Computed values

tetragonal CuTi<sub>5</sub>Sb<sub>2</sub> (space group I4/mcm, tetragonal) by r2SCAN+rVV10 => atomic volume 17 Å³/atom
orthorhombic RbOH·H<sub>2</sub>O (space group Cmc2<sub>1</sub>, orthorhombic) by rev-vdW-DF2 => atomic volume 12 Å³/atom
tetragonal TaTiH<sub>4</sub> (space group I4<sub>1</sub>/amd, tetragonal) by r2SCAN meta-GGA => net magnetization 0.0 μB/atom
orthorhombic NaBP<sub>2</sub>O<sub>7</sub> (space group Aem2, orthorhombic) by r2SCAN+rVV10 (remark: without LO-TO splitting) => highest phonon wavenumber at q = 0 (without LO–TO splitting) 1312 1/cm
tetragonal Fe<sub>4</sub>VMgSi<sub>2</sub> (space group P4/mmm, tetragonal) by r2SCAN meta-GGA => atomic volume 11 Å³/atom
monoclinic ScAgTl<sub>2</sub>Cl<sub>6</sub> (space group C2/m, monoclinic) by DD-RSH-CAM with spin-orbit coupling => computed DD-RSH-CAM minimum direct gap minus fundamental gap 0.13 eV
monoclinic MoV<sub>4</sub>O<sub>13</sub> (space group Pm, monoclinic), spin-unpolarized by r2SCAN meta-GGA => atomic volume 13 Å³/atom
hexagonal Pd<sub>2</sub>Ba<sub>6</sub>Si (space group P-62m, hexagonal), wavelength: 633, thickness: 10 by PBEsol, from the optical spectrum => Drude plasma energy ħω_p 2.03 eV
rhombohedral GaSiSe (space group R-3m, rhombohedral) by a calculation of effective masses (r2SCAN on HSE06+D3's structure, without spin-orbit coupling) => smallest principal effective mass of holes 0.11 m₀, effective hole mass m<sub>h</sub>* along the direction of largest mass 1.04 m₀, energy separation to the next band at the valence band maximum 0.68 eV, smallest splitting between the lowest and next conduction bands near the conduction band minimum 0.26 eV, minimum splitting between the top two valence bands near the VBM 0.58 eV
cubic Rh<sub>3</sub>ThB (space group Pm-3m, cubic) by r2SCAN meta-GGA => formation enthalpy -0.9 eV per atom
monoclinic V<sub>6</sub>C<sub>5</sub> (space group C2/m, monoclinic) by r2SCAN meta-GGA => D<sub>calc</sub> 5.70 g cm⁻³, signed distance to the hull of all other phases (positive above) -21 meV/atom, cohesive energy E<sub>c</sub> 6.67 eV per atom, total density of states (TDOS) at E<sub>F</sub> 0.56 per eV per atom
trigonal MgF<sub>2</sub> (space group P-31m, trigonal) by derived from r2SCAN and from harmonic phonons (PBEsol) => ρc_v (PBEsol, harmonic, 298 K) 3.17 MJ/(m³·K)
orthorhombic KGeF<sub>3</sub> (space group Pnma, orthorhombic) by r2SCAN meta-GGA => D<sub>calc</sub> 3.04 g cm⁻³, signed distance to the hull of all other phases (positive above) 76 meV/atom, cohesive energy E<sub>c</sub> 4.10 eV per atom
monoclinic PdK<sub>2</sub>F<sub>4</sub> (space group C2/m, monoclinic) by r2SCAN, of the electrons alone, at long wavelengths => refractive index (RI) 1.513, birefringence 0.099
tetragonal Y<sub>5</sub>Sr<sub>2</sub>As<sub>5</sub> (space group I4/mmm, tetragonal) by r2SCAN+rVV10 => formation enthalpy -1.5 eV per atom
monoclinic Bi<sub>6</sub>AgS<sub>9</sub> (space group C2/m, monoclinic) by r2SCAN+rVV10 => net magnetization 0.0 μB/atom
NaYBr4 (space group P2/c) by r2SCAN meta-GGA => D<sub>calc</sub> 3.67 g cm⁻³, signed distance to the hull of all other phases (positive above) 13 meV/atom, cohesive energy E<sub>c</sub> 3.78 eV per atom
Zn3TeO6 (space group R3) by HSE06 hybrid DFT => atomic volume 11 Å³/atom; vs measured: Zn3TeO6 (C2/c): volume 11.32 Å³/atom (293 K, diffraction)
trigonal Cu<sub>2</sub>PmLiAs<sub>2</sub> (space group P-3m1, trigonal) by r2SCAN meta-GGA (remark: 4f moments left out) => net magnetization 0.0 μB/atom
rhombohedral CoF<sub>3</sub> (space group R-3c, rhombohedral) by r2SCAN meta-GGA => net magnetization 0.0 μB/atom
tetragonal Sr<sub>6</sub>N<sub>2</sub>Te<sub>3</sub> (space group I4/mmm, tetragonal) by r2SCAN meta-GGA => net magnetization 0.0 μB/atom
monoclinic Sn<sub>2</sub>Tl<sub>2</sub>Te<sub>3</sub> (space group C2/m, monoclinic) by r2SCAN with spin-orbit coupling => E<sub>inv</sub> (r2SCAN, negative for inverted bands) 0.52 eV
monoclinic GaPSeS<sub>3</sub> (space group P2<sub>1</sub>/c, monoclinic) by r2SCAN meta-GGA => ε<sub>∞</sub> (r2SCAN) 5.01
cubic MgLiB (space group F-43m, cubic), wavelength: 250, thickness: 10 by PBEsol, for the best-conducting or the mean polarisation (remark: above a zero of ε1 at 3.03 eV that is too damped to count) => lowest plasmon energy (best-conducting or mean polarization) 12.98 eV
B$_{2}$Ru$_{3}$Tm (space group P6/mmm) by r2SCAN meta-GGA => formation enthalpy -0.5 eV per atom
monoclinic CuAg<sub>2</sub>BaTe<sub>3</sub> (space group C2/m, monoclinic) by PBEsol, from the Fermi surface => average plasma frequency 3.35 eV
Cs3Sn2Br9 (space group P63mc) by r2SCAN+rVV10 with independent particles and HSE06's gap, where absorption reaches 1 per μm (remark: by direct transitions alone, 0.51 eV above the indirect gap) => threshold energy hν for an absorption coefficient of 1 per micron 1.48 eV
otavite (CdCO<sub>3</sub>) (space group R-3c, rhombohedral) by r2SCAN meta-GGA => D<sub>calc</sub> 4.98 g cm⁻³, signed distance to the hull of all other phases (positive above) -186 meV/atom, cohesive energy E<sub>c</sub> 4.95 eV per atom; vs measured: density 5.026 g/cm³ (hexagonal)
hexagonal CuBaSb (space group P6<sub>3</sub>/mmc, hexagonal) by r2SCAN+rVV10 => formation enthalpy -0.8 eV per atom
orthorhombic ThZnN<sub>2</sub> (space group Cmcm, orthorhombic) by r2SCAN meta-GGA => net magnetization 0.0 μB/atom
CaPbTeO6 (space group P312) by HSE06 hybrid DFT => computed smallest direct band-gap energy E<sub>g</sub>,dir 3.67 eV, D<sub>calc</sub> 6.19 g cm⁻³, signed distance to the hull of all other phases (positive above) 6 meV/atom
monoclinic KBS<sub>3</sub> (space group Cc, monoclinic) by r2SCAN meta-GGA => formation enthalpy -0.8 eV per atom